{"compound": "GeSi11", "space_group": "Cm, No. 8", "method": "r²SCAN", "remark": "doubtful: it includes the strain energy of another functional's geometry", "formation energy [eV per atom]": 0.00}
{"compound": "WSiC2", "space_group": "R3m, No. 160", "method": "PET-OMAD-S (machine-learned potential)", "elastic constant C44 [GPa]": 63.02}
{"compound": "Pb2TiVS6", "space_group": "Pmm2, No. 25", "system": "+1.6% biaxial (001) strain at constant perpendicular cell length", "method": "LDA", "mean distance to the nearest neighbour [Å]": 2.355, "shortest distance from V to its first shell of neighbours [Å]": 2.054, "longest distance from V to its first shell of neighbours [Å]": 2.054}
{"compound": "VHfCN", "space_group": "R3m, No. 160", "system": "biaxially strained by -1.5% in the (0001) plane", "method": "SevenNet-l3i5 (machine-learned potential)", "volume [Å³ per atom]": 10.3}
{"compound": "CuSn3O4", "space_group": "P4mm, No. 99", "system": "biaxially strained by +1% in the (001) plane", "method": "LDA", "density of states within about 0.2 eV of the Fermi level [states/eV per atom]": 0.230}
{"compound": "SrLi2Si2", "space_group": "I4/mmm, No. 139", "method": "GGA-PBE", "elastic constant C33 [GPa]": 53.95, "elastic constant C44 [GPa]": 37.77, "Poisson's ratio (Hill average)": 0.172, "longitudinal speed of sound in a polycrystal [km/s]": 5.627, "transverse speed of sound in a polycrystal [km/s]": 3.543, "elastic Debye temperature [K]": 419.4}
{"compound": "Y8O8STe3", "space_group": "P4/mmm", "system": "at 2 GPa", "method": "PBE0@PBE", "theoretical smallest direct gap [eV]": 3.379}
{"compound": "half-Heusler MnNiSb", "space_group": "F-43m", "method": "GGA-PBE", "theoretical band gap [eV]": 0.00, "lab value": "band gap = 0 eV (C1_b half-Heusler, metallic, no gap)"}
{"compound": "Pb2ZrRuO6", "space_group": "Pmm2, No. 25", "method": "GGA-PBE", "theoretical band gap [eV]": 0.00}
{"compound": "AuGaS2", "space_group": "R-3m, No. 166", "method": "GGA-PBEsol", "formation energy [eV per atom]": -0.41}
{"compound": "Sc2LuAlO6", "space_group": "P-6m2, No. 187", "method": "GGA-PBEsol", "lattice constant a [Å]": 3.422, "lattice constant c [Å]": 11.73, "density [g/cm³]": 5.412, "mean distance to the nearest neighbour [Å]": 2.007, "shortest distance from Al to its first shell of neighbours [Å]": 1.804, "longest distance from Al to its first shell of neighbours [Å]": 1.976}
{"compound": "hcp magnesium", "space_group": "P63/mmc, No. 194", "method": "PET-MAD-S 1.6 (machine-learned potential)", "lowest optical phonon at the zone centre (negative if imaginary) [cm⁻¹]": 122.3}
{"compound": "YScAl2O6", "space_group": "P-3m1, No. 164", "method": "GGA-PBE", "hole mass (harmonic mean over directions) [m_e]": 1.188}
{"compound": "hexagonal close-packed zinc", "method": "r²SCAN", "remark": "doubtful", "density of states within about 0.2 eV of the Fermi level [states/eV per atom]": 0.171, "mean Fermi velocity [10⁵ m/s]": 15.58}
{"compound": "BaCoPtGa2", "space_group": "P21/c, No. 14", "method": "GGA-PBE", "lattice constant a [Å]": 8.181, "lattice constant b [Å]": 6.613, "lattice constant c [Å]": 8.074, "β of the conventional cell [°]": 93.20}
{"compound": "Mg3ZnS3Se", "space_group": "Pmm2", "method": "WC", "remark": "doubtful", "hole mass (harmonic mean over directions) [m_e]": 0.962}
{"compound": "L10 AgAu", "space_group": "P4/mmm", "method": "r²SCAN", "volume [Å³ per atom]": 17.4}
{"compound": "TiCrN2", "space_group": "Pmm2, No. 25", "method": "SevenNet-l3i5 (machine-learned potential)", "bulk modulus [GPa]": 312}
{"compound": "MoReSe4", "space_group": "P-6m2", "method": "LDA", "volume [Å³ per atom]": 19.0}
{"compound": "TiHI", "space_group": "P63/mmc, No. 194", "method": "SevenNet-0 (machine-learned potential)", "lowest optical phonon at the zone centre (negative if imaginary) [cm⁻¹]": -60.07}
{"compound": "Sc2In2AlN5", "space_group": "R3m", "method": "GGA-PBEsol", "volume [Å³ per atom]": 11.2}
{"compound": "D022 VNi3", "space_group": "I4/mmm", "method": "MEAM (force field)", "volume [Å³ per atom]": 12.0, "lab value": "volume = 11.31 Å³/atom (diffraction)"}
{"compound": "cubic perovskite BTO", "system": "uniaxial strain ∥ [110]: +1.5%, transverse dimensions constant", "method": "vdW-DF-C09", "energy relative to the unstrained cell [meV/atom]": 3.058, "uniaxial stress, positive in tension [GPa]": 5.026}
{"compound": "CoAl2", "space_group": "I4/mmm, No. 139", "method": "RPBE", "remark": "without LO-TO splitting", "highest zone-center phonon [cm⁻¹]": 458}
{"compound": "Au4C3", "space_group": "R-3m, No. 166", "method": "GGA-PBEsol", "lattice constant a [Å]": 3.211, "lattice constant c [Å]": 33.17, "density [g/cm³]": 13.86, "mean distance to the nearest neighbour [Å]": 2.093, "shortest distance from Au to its first shell of neighbours [Å]": 2.044, "longest distance from Au to its first shell of neighbours [Å]": 2.269}
{"compound": "NaCl-type hafnium carbide", "method": "GGA-PBEsol", "remark": "without LO-TO splitting", "highest zone-center phonon [cm⁻¹]": 452}
{"compound": "Y3TiO6", "space_group": "P-62m", "system": "+2% biaxial strain in the (0001) plane, other dimensions held", "method": "r²SCAN", "mean distance to the nearest neighbour [Å]": 2.081, "shortest distance from Ti to its first shell of neighbours [Å]": 1.905, "longest distance from Ti to its first shell of neighbours [Å]": 2.118}
{"compound": "In2Ga3AlN6", "space_group": "Pm", "system": "+1.5% biaxial strain in the (001) plane, other dimensions held", "method": "GFN1-xTB (tight binding)", "energy relative to the unstrained cell [meV/atom]": 4.031, "mean in-plane stress, positive in tension [GPa]": 2.917}
{"compound": "ordered Sn0.25Si0.75", "space_group": "R3m, No. 160", "system": "-3% [0001] uniaxial strain", "method": "CHGNet 0.3.0 (machine-learned potential)", "remark": "without LO-TO splitting", "highest zone-center phonon [cm⁻¹]": 377}
{"compound": "silicon carbide", "space_group": "P3m1, No. 156", "system": "biaxially strained by -0.75% in the (0001) plane", "method": "EDIP (force field)", "energy relative to the unstrained cell [meV/atom]": 1.885, "mean in-plane stress, positive in tension [GPa]": -3.910}
{"compound": "In2GaSb2As", "space_group": "Imm2", "method": "WC", "formation energy [eV per atom]": -0.10}
{"compound": "CoZnTe2", "space_group": "P3m1, No. 156", "system": "biaxially strained by +0.75% in the (11-20) plane", "method": "GGA-PBE", "density of states within about 0.2 eV of the Fermi level [states/eV per atom]": 0.570, "mean Fermi velocity [10⁵ m/s]": 2.960, "spin polarisation near the Fermi level [%]": -22.16, "largest spin moment on one atom [μB]": 1.726, "energy relative to the unstrained cell [meV/atom]": 0.684, "mean in-plane stress, positive in tension [GPa]": 0.564}